DFT results

Crystal & Symmetry & Case & Method & Remark & Result & experiment \\
\hline
AgNi2Sn & P4/mmm, tetragonal & - & DFT (PBEsol) & - & elastic Debye temperature 294.0 K & - \\
Sc2InS & R3m, rhombohedral & - & HSE06 hybrid DFT & without LO-TO splitting & top optical phonon 363 cm-1 & - \\
LuTa2Ru3 & P4/mmm & - & r2SCAN meta-GGA & - & volume 16.5 Å³/atom & - \\
CdHf3N4 & Pm-3m, cubic & - & DFT (PBEsol) & - & lowest optical phonon at the zone centre (negative if imaginary) 107.7 cm⁻¹ & - \\
Ba2Ga4Te3Se5 & Pm & - & r2SCAN+D4 & - & hole mass (harmonic mean over directions) 0.747 m_e; energy of mixing from BaGa2Te4 and BaGa2Se4 in the Cccm structure 12.94 meV/atom & - \\
ferroelectric LiTaO3 & - & (10-10) in-plane biaxial strain of +1.6% & r2SCAN meta-GGA & without LO-TO splitting & top optical phonon 906 cm-1 & - \\
ordered Ga0.75Al0.25P0.25As0.75 & P3m1, trigonal & (0001) in-plane biaxial strain of -2% & r2SCAN meta-GGA & without LO-TO splitting & top optical phonon 393 cm-1 & - \\
CaCdGe & P4/nmm, tetragonal & lattice parameters set to CaMgGe values & DFT-LDA & - & density of states within about 0.2 eV of the Fermi level 0.225 states/eV per atom & - \\
GaAl2As3 & I-4m2, tetragonal & under an applied pressure of 1 GPa & GW (G₀W₀@r2SCAN) & - & calculated band gap 2.00 eV & - \\
tetragonal LaVO4 & - & - & DFT (PBEsol) & without LO-TO splitting & top optical phonon 869 cm-1 & LaVO4 (monoclinic monazite, P21/c): highest zone-centre phonon = 874.1 cm⁻¹ (powder, 300 K, Raman spectroscopy) \\
TiNbC2 & R-3m & - & DFT-LDA & - & calculated band gap 0.00 eV & - \\
Pb6Se5 & C2/m, monoclinic & - & PET-OMat-S (machine-learned potential) & - & shear modulus (Hill average) 14.14 GPa; Young's modulus (Hill average) 36.80 GPa; highest zone-centre vibration of the computed cell 137.7 cm⁻¹; Poisson's ratio (Hill average) 0.301; longitudinal speed of sound in a polycrystal 2.501 km/s; transverse speed of sound in a polycrystal 1.334 km/s & - \\
Hf2RuSi2 & Immm, orthorhombic & - & SevenNet-0 (machine-learned potential) & without LO-TO splitting & top optical phonon 396 cm-1 & - \\
Sr2AlO3H & I4mm, tetragonal & (110) in-plane biaxial strain of +3% & HISS+SOC & - & calculated band gap 5.89 eV & - \\
ordered Cd0.6Zn0.4Te & I-4m2, tetragonal & - & DFT (PBEsol) & doubtful & mean electronic relative permittivity 9.329; mean lattice thermal conductivity at 300 K 4.701 W/(m K); lattice thermal conductivity across the c axis at 300 K 5.279 W/(m K); mean lattice thermal conductivity at 300 K with a single isotope of each element 4.785 W/(m K); long-wavelength refractive index (mean over directions) 3.054 & - \\
LiBaAs & P-6m2, hexagonal & - & PBEsol on HSE06 bands+SOC & - & electron mobility at 300 K (mean over directions) 176.1 cm²/(V s); electron mobility at 300 K (in the basal plane) 118.6 cm²/(V s); electron mobility at 300 K (along c) 291.2 cm²/(V s); hole mobility at 300 K (mean over directions) 72.92 cm²/(V s); hole mobility at 300 K (in the basal plane) 33.62 cm²/(V s); hole mobility at 300 K (along c) 151.5 cm²/(V s) & - \\
BiSbGeO5 & Cm, monoclinic & +0.8% uniaxial deformation along [001] & r2SCAN meta-GGA & - & lattice constant a 5.396 Å; lattice constant b 15.87 Å; lattice constant c 5.472 Å; density 6.854 g/cm³; mean distance to the nearest neighbour 1.903 Å; shortest distance from Ge to its first shell of neighbours 1.731 Å & - \\
NaLi3S2 & P-4m2 & - & HSE06 hybrid DFT & - & calculated smallest direct gap 4.476 eV & - \\
Ta3Ga & P4/mmm, tetragonal & - & HSE06 hybrid DFT & without LO-TO splitting & top optical phonon 204 cm-1 & - \\
AlGeO3 & P-31m, trigonal & under an applied pressure of 2.5 GPa & evGW0@PBEsol & - & calculated smallest direct gap 6.447 eV & - \\
Ca2ZnPtN & P4/mmm & - & PET-OMat-S (machine-learned potential) & - & lowest optical phonon at the zone centre (negative if imaginary) 13.95 cm⁻¹ & - \\
WRuNi2 & I-4m2, tetragonal & - & HSE06 hybrid DFT & - & density of states within about 0.2 eV of the Fermi level 0.476 states/eV per atom; mean Fermi velocity 4.868 10⁵ m/s; shear modulus (Hill average) 120.6 GPa; Young's modulus (Hill average) 318.7 GPa; elastic constant C11 381.2 GPa; elastic constant C12 243.3 GPa & - \\
GePSe & P-1, triclinic & - & vdW-DF3-opt1 & - & volume 22.9 Å³/atom & - \\
PdSnTe4 & C2/m, monoclinic & lattice parameters set to PdSnSe4 values & r2SCAN+D3(BJ) & - & calculated band gap 0.00 eV & - \\
Al6PAs5 & P-4m2 & at 2 GPa & GFN1-xTB (tight binding) & - & volume 21.0 Å³/atom & - \\
monteponite (CdO) & - & (001) in-plane biaxial strain of -0.8% & PET-OMAD-S (machine-learned potential) & without LO-TO splitting & top optical phonon 284 cm-1 & unstrained CdO (rocksalt, Fm-3m): highest zone-centre phonon = 262 cm⁻¹ (infrared measurements) \\
IrRuCuAl & F-43m, cubic & - & r2SCAN meta-GGA & - & density of states within about 0.2 eV of the Fermi level 1.120 states/eV per atom; mean Fermi velocity 3.479 10⁵ m/s; Drude plasma energy (mean over directions) 5.582 eV; resistivity times mean free path, ρλ (mean over directions) 6.671 10⁻¹⁶ Ω m² & - \\
ordered Ta0.5Nb1.5Ni & Amm2, orthorhombic & - & HSE06 hybrid DFT & - & calculated band gap 0.00 eV & - \\
Hg4Zn2S3Se3 & P3m1, trigonal & (0001) in-plane biaxial strain of -2.25% & HSE06 hybrid DFT & - & calculated smallest direct gap 0.365 eV; energy relative to the unstrained cell 8.135 meV/atom; mean in-plane stress, positive in tension -2.303 GPa & - \\
Si5C & P3m1, trigonal & under an applied pressure of 2 GPa & HSEsol & - & volume 16.2 Å³/atom & - \\
HfGa7 & Fm-3m, cubic & - & r2SCAN meta-GGA & - & calculated band gap 0.00 eV & - \\
NbSi2 & Cmcm, orthorhombic & (001) in-plane biaxial strain of -1.2% & HSE06 hybrid DFT & - & volume 14.6 Å³/atom & unstrained NbSi2 (P6222): volume = 14.60 Å³/atom (diffraction) \\